DFT results

- rhombohedral silver indium telluride (AgInTe<sub>2</sub>) (R-3m): DFT (LDA) (remark: doubtful: it includes the strain energy of another functional's geometry) E<sub>form</sub> -0.19 eV atom⁻¹ [measured: AgInTe2 (I-42d): formation enthalpy = -115 kJ/mol (at 298 K, by electromotive force measurements)]
- HfWTi2O8 (Pmm2), +1.5% biaxial strain in the (001) plane: LDA+U density of states N(E) averaged over approximately E<sub>F</sub> ± 0.4 eV 0.140 states/eV per atom
- GaAl3O6 (R3), +1.5% biaxial strain in the (0001) plane: HSE06@PBE calculated E<sub>gap</sub> 6.65 eV [measured: GaAl3O6 (alloy, R-3c): band gap = 7.88 eV (film, XPS energy-loss onset)]
- Cs2SnPbCl6 (P4/mmm), +2% biaxial strain in the (001) plane: optB88-vdW CBM effective mass 0.26 m₀
- YAlO<sub>3</sub> perovskite, +2% axial strain along [001] at fixed cross-section: DFT-PBEsol (remark: doubtful) CBM effective mass 1.43 m₀
- stannite Cu2HgGeS4 (I-42m): DFT (LDA) (remark: doubtful: it includes the strain energy of another functional's geometry) E<sub>form</sub> -0.42 eV atom⁻¹
- orthorhombic intermetallic Fe<sub>2</sub>Co (Fmmm), +1.5% (010) biaxial strain: DFT-PBEsol lattice parameter a 2.831 angstrom, cell parameter along the b axis 3.923 angstrom, c lattice constant 12.05 angstrom, ρ 8.468 g cm⁻³, average nearest-neighbor distance ⟨d<sub>NN</sub>⟩ 2.419 angstrom, minimum first-shell distance around Co 2.419 angstrom
- tetragonal cesium sodium lanthanum chloride (Cs<sub>2</sub>NaLaCl<sub>6</sub>) (P4/mmm): HSE06@PBE calculated min. direct gap 5.361 eV
- trigonal cadmium magnesium selenide (CdMg<sub>2</sub>Se<sub>3</sub>) (P-3m1): DFT-PBE volume per atom 21.9 Å³/atom
- tetragonal BaPbSr<sub>2</sub>Hf<sub>4</sub>O<sub>12</sub> (I4/mmm), at a pressure of 15 GPa: PBE0@PBE calculated E<sub>gap</sub> 5.92 eV
- orthorhombic tungsten molybdenum silicide (W<sub>2</sub>MoSi<sub>6</sub>) (C222), [100] axis strained uniaxially by +1.5%: DFT-PBE volume per atom 13.7 Å³/atom
- tetragonal ordered Hf<sub>0.5</sub>Zr<sub>0.5</sub>O<sub>2</sub> (P4/mmm): PET-OMat-S (machine-learned potential) volume per atom 11.0 Å³/atom
- monoclinic Ni<sub>4</sub>B<sub>3</sub>, +2% (001) biaxial strain, out-of-plane dimension fixed: DFT-PBE calculated E<sub>gap</sub> 0.00 eV
- LaSnAlTiO6 (F-43m), -2.4% uniaxial strain along [001]: DFT-PBEsol calculated min. direct gap 1.896 eV
- tetragonal cesium zinc chloride (Cs<sub>3</sub>ZnCl<sub>5</sub>) (I4/mcm), [100] axis strained uniaxially by +1%: SevenNet-l3i5 (machine-learned potential) elastic strain energy 0.122 meV per atom, uniaxial stress (tension positive) 0.103 GPa
- monoclinic ordered GaAs<sub>0.5</sub>P<sub>0.5</sub> (Cm), [001] axis strained uniaxially by +1%: HSE06@PBE calculated min. direct gap 1.855 eV [measured: GaAs0.5P0.5 (alloy, F-43m): smallest direct gap = 2.04 eV (polycrystal, 1e+17 carriers per cm³, 300 K, electroreflectance)]
- orthorhombic platinum nickel germanide (PtNiGe<sub>2</sub>) (Pmc2<sub>1</sub>), [010] axis strained uniaxially by -1.2%: DFT-PBEsol volume per atom 14.6 Å³/atom
- monoclinic yttrium scandium gallium oxide (YScGa<sub>2</sub>O<sub>6</sub>) (P2<sub>1</sub>/c), constrained to the YScAl<sub>2</sub>O<sub>6</sub> lattice: DFT-PBE calculated min. direct gap 2.556 eV
- h-BN (P63/mmc), -3% biaxial strain in the (0001) plane: DFT (LDA) CBM effective mass 0.51 m₀
- rutile GeO<sub>2</sub> (P4<sub>2</sub>/mnm), +2% axial strain along [001] at fixed cross-section: DFT-PBEsol CBM effective mass 0.21 m₀
- orthorhombic In<sub>2</sub>NP (Pmn2<sub>1</sub>): PBE+D3(BJ) E<sub>form</sub> 0.02 eV atom⁻¹
- Pb2V2O7 (Fd-3m): DFT-PBE calculated E<sub>gap</sub> 0.15 eV
- WVS₄, atomically thin sheet, in-plane strain: +0.8%, biaxial: DFT-PBEsol calculated E<sub>gap</sub> 0.00 eV
- L12-ordered Cu<sub>3</sub>Ag, -2% (001) biaxial strain: DFT-PBEsol (remark: doubtful) mean magnitude of the group velocity on the Fermi surface 8.348 10⁵ m/s
- tetragonal platinum cobalt boride (PtCoB<sub>2</sub>) (I-4m2), +1% (001) biaxial strain: RPBE density of states N(E) averaged over approximately E<sub>F</sub> ± 0.2 eV 0.282 states/eV per atom, elastic strain energy 1.461 meV per atom, mean in-plane stress (negative in compression) 2.826 GPa
- trigonal MgCd<sub>5</sub>S<sub>3</sub>Se<sub>3</sub> (P3m1): SevenNet-0 (machine-learned potential) volume per atom 27.6 Å³/atom
- cubic intermetallic Li<sub>2</sub>AgBi (Fm-3m): DFT-PBEsol density of states N(E) averaged over approximately E<sub>F</sub> ± 0.2 eV 0.316 states/eV per atom, mean magnitude of the group velocity on the Fermi surface 7.313 10⁵ m/s
- orthorhombic yttrium nickel carbide (YNiC<sub>2</sub>) (Amm2): DFT-PBE density of states N(E) averaged over approximately E<sub>F</sub> ± 0.2 eV 0.323 states/eV per atom, mean magnitude of the group velocity on the Fermi surface 3.536 10⁵ m/s
- tetragonal ordered Mg<sub>0.5</sub>Hg<sub>0.5</sub>S (P-4m2), constrained to the CdHgS<sub>2</sub> lattice: DFT (LDA) calculated min. direct gap 0.832 eV
- tetragonal InGa<sub>2</sub>PAs<sub>2</sub> (I-4m2): DFT-r2SCAN calculated E<sub>gap</sub> 0.89 eV
- monoclinic ordered Ge<sub>1.5</sub>Si<sub>1.5</sub>N<sub>4</sub> (Pm): HSE06@PBE calculated min. direct gap 4.512 eV
- rhombohedral scandium indium gallium oxide (ScIn<sub>2</sub>GaO<sub>6</sub>) (R3): r2SCANh calculated min. direct gap 3.777 eV